Task: estimate the SevenNet-0 (machine-learned potential) result for cubic stannous sulfide in Fm-3m, #225 (same cell size and shape as SnSe).
Answer: longitudinal speed of sound in a polycrystal 3.521 km/s, transverse speed of sound in a polycrystal 2.001 km/s and elastic Debye temperature 218.6 K
Experimentally, unstrained SnS (Pnma) has a longitudinal speed of sound of 3715 m/s (ultrasonic pulse echo) and a transverse speed of sound of 1701 m/s (ultrasonic pulse echo). Experimentally, unstrained SnS (phase not stated) has a Debye temperature of 270 K (80 K).

Q: What does PET-OMat-S (machine-learned potential) give for B2 PdAl in Pm-3m?
A: The longitudinal speed of sound in a polycrystal is 5.328 km/s, the transverse speed of sound in a polycrystal is 2.579 km/s and the elastic Debye temperature is 353.5 K.

Q: What does PET-OMat-S (machine-learned potential) give for cubic Sr2PdWO6 in Fm-3m, #225?
A: The longitudinal speed of sound in a polycrystal is 5.365 km/s, the transverse speed of sound in a polycrystal is 2.743 km/s and the elastic Debye temperature is 382.1 K.

Q: What does GFN1-xTB (tight binding) give for orthorhombic In3P2As in Pmn21, #31?
A: The longitudinal speed of sound in a polycrystal is 4.280 km/s, the transverse speed of sound in a polycrystal is 2.059 km/s and the elastic Debye temperature is 229.7 K.

Q: What does MACE-MPA-0 (machine-learned potential) give for NbCd3 in Pm-3m?
A: The longitudinal speed of sound in a polycrystal is 4.356 km/s, the transverse speed of sound in a polycrystal is 2.412 km/s and the elastic Debye temperature is 297.0 K.

Q: What does rev-vdW-DF2 give for cubic PtAu3 in Pm-3m, #221 (same cell size and shape as Ru3Pt)?
A: The longitudinal speed of sound in a polycrystal is 4.973 km/s, the transverse speed of sound in a polycrystal is 1.755 km/s and the elastic Debye temperature is 246.7 K.

Task: estimate the PBEsol result for CrTaC2 in P4/mmm.
Answer: longitudinal speed of sound in a polycrystal 7.100 km/s, transverse speed of sound in a polycrystal 4.225 km/s and elastic Debye temperature 646.6 K

Q: What does MACE-MPA-0 (machine-learned potential) give for cubic titanium orthosilicate in F-43m, #216 (same cell size and shape as SnSiO4)?
A: The longitudinal speed of sound in a polycrystal is 7.965 km/s, the transverse speed of sound in a polycrystal is 4.130 km/s and the elastic Debye temperature is 484.4 K.

Task: estimate the LDA result for dicesium tin hexaiodide double perovskite (remark: doubtful).
Answer: longitudinal speed of sound in a polycrystal 2.146 km/s, transverse speed of sound in a polycrystal 1.000 km/s and elastic Debye temperature 97.42 K

Task: estimate the SevenNet-0 (machine-learned potential) result for cubic zirconium(IV) silicate in F-43m, #216.
Answer: longitudinal speed of sound in a polycrystal 7.936 km/s, transverse speed of sound in a polycrystal 3.022 km/s and elastic Debye temperature 353.8 K
Experiment gives ZrSiO4 (I41/amd) a Debye temperature of 718 K (single crystal, from elastic constants, mean sound speed from measured single-crystal elastic constants). Experiment gives ZrSiO4 (metamict zircon) a transverse speed of sound of 4.086 km/s (298 K, metamict, Hill average of single-crystal constants, ultrasonic pulse). Experiment gives ZrSiO4 (zircon, metamict) a longitudinal speed of sound of 8.308 km/s (single crystal, 298 K, metamict (radiation-damaged), Hill average from single-crystal elastic constants, ultrasonic pulse).

Q: What does PBEsol give for tetragonal CoAgAl2 in P4/mmm, #123?
A: The longitudinal speed of sound in a polycrystal is 5.695 km/s, the transverse speed of sound in a polycrystal is 3.012 km/s and the elastic Debye temperature is 419.8 K.

Q: What does PET-OMat-S (machine-learned potential) give for RuTe2 in Pa-3?
A: The longitudinal speed of sound in a polycrystal is 4.919 km/s, the transverse speed of sound in a polycrystal is 2.926 km/s and the elastic Debye temperature is 342.2 K.

Task: estimate the PET-OMAD-S (machine-learned potential) result for KInSn in F-43m.
Answer: longitudinal speed of sound in a polycrystal 3.128 km/s, transverse speed of sound in a polycrystal 1.739 km/s and elastic Debye temperature 180.8 K

Task: estimate the PBEsol result for orthorhombic B3P2As in Imm2, #44.
Answer: longitudinal speed of sound in a polycrystal 9.688 km/s, transverse speed of sound in a polycrystal 6.260 km/s and elastic Debye temperature 888.4 K

Q: What does PBEsol give for rhombohedral carbon in R-3, #148?
A: The longitudinal speed of sound in a polycrystal is 17.11 km/s, the transverse speed of sound in a polycrystal is 11.79 km/s and the elastic Debye temperature is 2157 K.
As measured, C (Fd-3m) has a longitudinal speed of sound of 18.15 km/s (295 K, Voigt-Reuss-Hill average of measured elastic constants) and a transverse speed of sound of 12.35 km/s (295 K, Voigt-Reuss-Hill average of measured elastic constants). As measured, C (diamond, Fd-3m) has a Debye temperature of 1850 K (300 K, calorimetric).

Q: What does r2SCAN give for tetragonal CrHfN2 in P4/mmm, #123?
A: The longitudinal speed of sound in a polycrystal is 6.857 km/s, the transverse speed of sound in a polycrystal is 4.102 km/s and the elastic Debye temperature is 615.7 K.

Task: estimate the PBE result for hexagonal SiGe in P63/mmc, #194.
Answer: longitudinal speed of sound in a polycrystal 4.803 km/s, transverse speed of sound in a polycrystal 2.366 km/s and elastic Debye temperature 299.9 K

Q: What does MACE-MPA-0 (machine-learned potential) give for ZrOS in P213?
A: The longitudinal speed of sound in a polycrystal is 6.519 km/s, the transverse speed of sound in a polycrystal is 3.243 km/s and the elastic Debye temperature is 433.2 K.

Task: estimate the SevenNet-l3i5 (machine-learned potential) result for cubic MgZn3Se4 in Pm-3m, #221.
Answer: longitudinal speed of sound in a polycrystal 4.441 km/s, transverse speed of sound in a polycrystal 2.377 km/s and elastic Debye temperature 292.1 K

Q: What does PET-OMat-S (machine-learned potential) give for TiCo2Hg in Fm-3m?
A: The longitudinal speed of sound in a polycrystal is 4.390 km/s, the transverse speed of sound in a polycrystal is 1.939 km/s and the elastic Debye temperature is 270.4 K.

Q: What does PET-OMat-S (machine-learned potential) give for B2 HfCo in Pm-3m, #221?
A: The longitudinal speed of sound in a polycrystal is 4.236 km/s, the transverse speed of sound in a polycrystal is 2.211 km/s and the elastic Debye temperature is 293.8 K.

Q: What does r2SCAN give for SrSi2 in P4332?
A: The longitudinal speed of sound in a polycrystal is 5.681 km/s, the transverse speed of sound in a polycrystal is 3.209 km/s and the elastic Debye temperature is 371.9 K.
As measured, SrSi2 (P4332) has a Debye temperature of 380 K (polycrystal, from elastic constants, quoted from Hashimoto et al.).

Task: estimate the SevenNet-l3i5 (machine-learned potential) result for cubic MgCdAl4O8 in F-43m, #216.
Answer: longitudinal speed of sound in a polycrystal 8.146 km/s, transverse speed of sound in a polycrystal 4.191 km/s and elastic Debye temperature 641.1 K

Task: estimate the PET-MAD-S 1.6 (machine-learned potential) result for body-centered cubic elemental tantalum (2 GPa).
Answer: longitudinal speed of sound in a polycrystal 3.358 km/s, transverse speed of sound in a polycrystal 1.480 km/s and elastic Debye temperature 190.2 K
As measured, Ta (Im-3m) at ambient pressure has a longitudinal speed of sound of 4.1 km/s (polycrystal, 293 K), a transverse speed of sound of 2.09 km/s (polycrystal) and a Debye temperature of 245 K (representative value).

Q: What does PET-OMat-S+D3(BJ) (machine-learned potential) give for zinc blende cadmium(II) selenide?
A: The longitudinal speed of sound in a polycrystal is 3.530 km/s, the transverse speed of sound in a polycrystal is 1.614 km/s and the elastic Debye temperature is 176.9 K.
As measured, CdSe (P63mc) has a longitudinal speed of sound of 3.57 km/s (single crystal, low temperature, resonant Brillouin scattering) and a Debye temperature of 181 K. As measured, CdSe (hexagonal, class 6mm, P63mc) has a transverse speed of sound of 1540 m/s, or 1.54 km/s (piezoelectrically stiffened shear mode v4D).

Task: estimate the PBEsol result for Ge4SeS3 in Pm-3m.
Answer: longitudinal speed of sound in a polycrystal 5.374 km/s, transverse speed of sound in a polycrystal 3.283 km/s and elastic Debye temperature 400.1 K

Task: estimate the MACE-MPA-0 (machine-learned potential) result for Ba2LuNbO6 in Fm-3m.
Answer: longitudinal speed of sound in a polycrystal 5.990 km/s, transverse speed of sound in a polycrystal 3.402 km/s and elastic Debye temperature 455.5 K

Q: What does MACE-MPA-0 (machine-learned potential) give for TaFe3 in Fm-3m?
A: The longitudinal speed of sound in a polycrystal is 5.177 km/s, the transverse speed of sound in a polycrystal is 2.612 km/s and the elastic Debye temperature is 370.9 K.

Q: What does optB88-vdW give for beta-HgS in F-43m?
A: The longitudinal speed of sound in a polycrystal is 3.090 km/s, the transverse speed of sound in a polycrystal is 1.310 km/s and the elastic Debye temperature is 146.4 K.
In experiments on HgS (cinnabar, P3121), the longitudinal speed of sound is 2.4 km/s and the transverse speed of sound is 1.27 km/s. In experiments on HgS (phase not stated), the Debye temperature is 152 K (calorimetric, extrapolated to 0 K).

Q: What does PET-MAD-S 1.6 (machine-learned potential) give for half-Heusler TiPdSn in F-43m, #216?
A: The longitudinal speed of sound in a polycrystal is 4.950 km/s, the transverse speed of sound in a polycrystal is 2.597 km/s and the elastic Debye temperature is 320.5 K.

Task: estimate the PET-OMAD-S (machine-learned potential) result for half-Heusler LuAuSn.
Answer: longitudinal speed of sound in a polycrystal 3.513 km/s, transverse speed of sound in a polycrystal 1.824 km/s and elastic Debye temperature 211.8 K

Task: estimate the SevenNet-l3i5 (machine-learned potential) result for cubic La2Mn2O7 in Fd-3m, #227.
Answer: longitudinal speed of sound in a polycrystal 6.676 km/s, transverse speed of sound in a polycrystal 3.466 km/s and elastic Debye temperature 494.2 K